Calculated properties

When In2BiSb (P4mm) is calculated with r²SCAN (remark: doubtful: it relaxed to a cell whose proportions differ from the given one's by over 8%), the atomic volume is 30.9 Å³/atom. When MgZnO₂ (No. 12) (-1% [010] uniaxial strain) is calculated with MACE-MPA-0+D3(BJ) (machine-learned potential), the atomic volume is 9.6 Å³/atom. When La5YIn2N2 (I4/mmm) is calculated with r²SCAN+SOC, the atomic volume is 26.4 Å³/atom. We ran r²SCAN0+SOC on Li₂Nb₂Se₃Te (No. 156) and found that its atomic volume is 19.0 Å³/atom. When ZrTi₃Si₄ (No. 8) (-1% [100] uniaxial strain) is calculated with r²SCAN+D3(BJ), the atomic volume is 15.2 Å³/atom. We ran PET-OMat-S (machine-learned potential) on CdMg₃O₄ (No. 166) and found that its atomic volume is 10.6 Å³/atom. We ran GGA-PBEsol on RbScSbH (No. 156) and found that its atomic volume is 30.2 Å³/atom. When La₂ZnNiO₆ (No. 148) is calculated with HSE06, the atomic volume is 11.5 Å³/atom. We ran PET-OMat-S+D3(BJ) (machine-learned potential) on Mg₄SeTe₃ (No. 121) (under biaxial strain of -0.8% in the (001) plane) and found that its atomic volume is 30.9 Å³/atom. When LaCo₃Pd₂ (No. 65) (-3% [010] uniaxial strain) is calculated with MACE-MPA-0 (machine-learned potential), the atomic volume is 16.5 Å³/atom. When WMo (No. 11) is calculated with HSE06, the atomic volume is 15.6 Å³/atom. We ran r²SCAN on KRbMg3GeP4 (P2) and found that its atomic volume is 25.2 Å³/atom. When SrMn2P2 (Fmmm) is calculated with r²SCAN (remark: doubtful), the atomic volume is 17.4 Å³/atom. When BaY2S3 (P-3m1) is calculated with GGA-PBEsol, the atomic volume is 23.2 Å³/atom. In the lab, Sr2Ta2O7 (Cmc21) at ambient pressure shows a volume of 13.84 Å³/atom (diffraction). When Sr₂Ta₂O₇ (No. 63) (pressurized to 20 GPa) is calculated with GGA-PBEsol, the atomic volume is 12.0 Å³/atom. When ZrTi₂S₃Se₃ (No. 156) is calculated with r²SCAN+D3(BJ), the atomic volume is 21.6 Å³/atom.